Calculated properties

Task: estimate the GGA-PBEsol result for Sr3Cd2SnGe [Imm2] (remark: doubtful: it relaxed to a cell whose proportions differ from the given one's by over 8%).
Answer: average volume per atom 30.6 Å³ per atom

Q: What does r²SCAN give for Nb2RuCo3 [R-3m]?
A: The average volume per atom is 13.2 Å³ per atom.

Task: estimate the SevenNet-0 (machine-learned potential) result for Rh8CuNi [P4/mmm] (at 16 GPa).
Answer: average volume per atom 13.1 Å³ per atom

Q: What does HSE give for TaW3Mo4Ru4Pt4 [Immm] (under biaxial strain of -4.5% in the (001) plane)?
A: The average volume per atom is 14.0 Å³ per atom.

Task: estimate the MACE-MPA-0 (machine-learned potential) result for PbCu2GeO4 [I222].
Answer: average volume per atom 13.8 Å³ per atom

In experiments on C4H3BrN2 (P21/c) at ambient pressure, the volume is 12.61 Å³/atom (193 K, diffraction).
Q: What does r2SCAN+D4 give for C4H3BrN2 [P21/c] (at 1 GPa)?
A: The average volume per atom is 11.4 Å³ per atom.

Task: estimate the PET-MAD-S 1.6 (machine-learned potential) result for ScPd6Ge2 [P-62m].
Answer: average volume per atom 15.4 Å³ per atom

Task: estimate the PET-OMat-S (machine-learned potential) result for In5GaAs3Sb3 [Pmm2] (under biaxial strain of +0.75% in the (100) plane).
Answer: average volume per atom 32.3 Å³ per atom

Q: What does r²SCAN give for TaTi3V6W2 [R3m]?
A: The average volume per atom is 15.3 Å³ per atom.

Task: estimate the r²SCAN result for Cs3NiO2 [P42/mnm].
Answer: average volume per atom 27.9 Å³ per atom

Task: estimate the r²SCAN result for V5MnSi2 [P-4m2] (+1.5% strain applied along the [001] axis).
Answer: average volume per atom 12.4 Å³ per atom

Task: estimate the r2SCAN+D3(BJ) result for C8H6I4 [P-1] (at 6 GPa).
Answer: average volume per atom 13.2 Å³ per atom

Task: estimate the GGA-PBEsol result for Ba2SrO3 [Immm] (ordered Imm2 structure).
Answer: average volume per atom 19.4 Å³ per atom

Task: estimate the GGA-PBEsol result for MgCdScN [Pm] (Pm ordered phase, 33% dissimilar pairs).
Answer: average volume per atom 17.7 Å³ per atom

Q: What does r²SCAN give for HgIn4P4S [R3m]?
A: The average volume per atom is 25.8 Å³ per atom.

Task: estimate the r²SCAN result for WAs [I41md].
Answer: average volume per atom 16.3 Å³ per atom

Q: What does GGA-PBEsol give for Hg2Cd2S3Se [Pmm2]?
A: The average volume per atom is 26.0 Å³ per atom.

Task: estimate the EAM (force field) result for FePtNi4 [C2/m].
Answer: average volume per atom 11.3 Å³ per atom

Task: estimate the GGA-PBEsol result for CoAuSn6 [R-3].
Answer: average volume per atom 23.5 Å³ per atom

Q: What does r²SCAN give for Ru3Ir4Co [Amm2]?
A: The average volume per atom is 13.5 Å³ per atom.

Task: estimate the GGA-PBE result for VMn11B2C2 [Amm2].
Answer: average volume per atom 9.4 Å³ per atom

Q: What does PET-OMAD-S (machine-learned potential) give for Au4Sn [I4/m]?
A: The average volume per atom is 18.1 Å³ per atom.

Experimentally, unstrained Pt7Cu (Fm-3m) has a volume of 14.77 Å³/atom (diffraction).
Q: What does GGA-PBEsol give for Pt7Cu [Fm-3m] (under biaxial strain of +3% in the (001) plane)?
A: The average volume per atom is 14.9 Å³ per atom.

As measured, ZnS (4-layer polytype, P63mc) has a volume of 19.81 Å³/atom (diffraction).
Task: estimate the r²SCAN result for 9R-zinc monosulfide [R3m].
Answer: average volume per atom 19.6 Å³ per atom

Q: What does GGA-PBEsol give for BaMgZnGa2 [F222]?
A: The average volume per atom is 23.0 Å³ per atom.

Measurements on NaHO (P21/m) find a volume of 10.98 Å³/atom (diffraction).
Q: What does SevenNet-0+D3(BJ) (machine-learned potential) give for monoclinic NaHO?
A: The average volume per atom is 10.1 Å³ per atom.

Q: What does PET-OMat-S (machine-learned potential) give for KScO2 [P63/mmc] (at 10 GPa)?
A: The average volume per atom is 12.9 Å³ per atom.

Q: What does GGA-PBEsol give for MnAuLi [I4mm]?
A: The average volume per atom is 14.9 Å³ per atom.

Q: What does r²SCAN give for AuLi2 [I41/amd]?
A: The average volume per atom is 15.2 Å³ per atom.

Q: What does r²SCAN give for CuGa2Te4 [C2]?
A: The average volume per atom is 29.3 Å³ per atom.

Q: What does BEEF-vdW give for IrCoRhAl4 [Amm2]?
A: The average volume per atom is 14.5 Å³ per atom.

Task: estimate the r²SCAN result for calcium hafnium oxide [P63/mmc].
Answer: average volume per atom 14.0 Å³ per atom